1. monoclinic ordered InTe0.5Se0.5 (Cm), uniaxially strained by +3% along [010]: HSE06+D3 computed minimum direct band gap 1.437 eV, strain energy E_s 3.785 meV atom⁻¹, σ (uniaxial, tension positive) 1.276 GPa
2. rhombohedral CsKLiBi (R3m): HSE06 computed minimum direct band gap 0.363 eV
3. monoclinic NaAuS2 (C2/m): HSE06 computed minimum direct band gap 2.118 eV
4. rhombohedral RbClF6 (R-3m): TM computed minimum direct band gap 3.266 eV
5. rhombohedral KF2 (R-3m): PBEsol (remark: doubtful) computed minimum direct band gap 1.718 eV
6. tetragonal zinc germanium phosphide (P-4m2): LDA (remark: doubtful: the gap is so narrow that the bands may be crossed or inverted) computed minimum direct band gap 0.317 eV [measured: ZnGeP2 (chalcopyrite, I-42d): smallest direct gap 2.37 eV (298 K)]
7. trigonal SrMg5As4 (P-3m1): r²SCAN0 computed minimum direct band gap 2.927 eV
8. tetragonal ordered Rb0.5Li0.5GaS2 (I-4): PBEsol computed minimum direct band gap 2.390 eV
9. monoclinic ruthenium tetraphosphide (P21/c), cell parameters taken from CdP4: HSE06@PBE computed minimum direct band gap 1.427 eV [measured: unstrained RuP4 (r, CdP4 type, P21/c): band gap 0.38 eV (powder, 300 to 500 K, thermal gap, twice the resistivity activation energy, resistivity vs temperature)]
10. cubic LiNbPtHg (F-43m): r2SCAN computed minimum direct band gap 1.039 eV
11. BeHg3TeS3 (R3m): r2SCAN computed minimum direct band gap 0.802 eV
12. α-SnS (Pnma), +2% uniaxial strain along [001]: LDA computed minimum direct band gap 1.191 eV [measured: unstrained SnS (orthorhombic alpha, Pnma): smallest direct gap 1.5 eV]
13. orthorhombic Ba3SiO (Imma): N12-SX computed minimum direct band gap 0.284 eV
14. tetragonal ordered Ta0.5Nb0.5CoSi (P-4m2), +1.5% biaxial strain parallel to (001): DD-r²SCANH+SOC (remark: doubtful: the step to a band edge, which was taken from another method's bands, may not hold here) computed minimum direct band gap 1.701 eV
15. tetragonal potassium hydrosulfide (I4mm): PBE0 computed minimum direct band gap 4.675 eV
16. CdBeSe2 (I-42d): r²SCANh computed minimum direct band gap 2.874 eV
17. orthorhombic AlBP2 (Pmn21): HSE06 computed minimum direct band gap 1.369 eV
18. Sr2YAgF8 (I4/mmm): HSE06 computed minimum direct band gap 5.433 eV
19. trigonal CsKPdC2 (P3m1): r2SCAN computed minimum direct band gap 1.805 eV
20. Al3PSb2 (P3m1), -0.8% uniaxial strain along [0001]: LC-ωPBE computed minimum direct band gap 5.443 eV
21. trigonal Al2WO6 (P-31m), pressure: 2.5 GPa: PBEsol computed minimum direct band gap 2.897 eV
22. orthorhombic Sc2AlN3 (Immm), uniaxially strained by -1% along [001]: LDA computed minimum direct band gap 1.490 eV
23. tetragonal Sr2Ca2SbBiO (I4mm): r2SCAN computed minimum direct band gap 1.270 eV
24. brownmillerite Sr2In2O5 (Ima2), +1.6% uniaxial strain along [100]: DSH computed minimum direct band gap 3.542 eV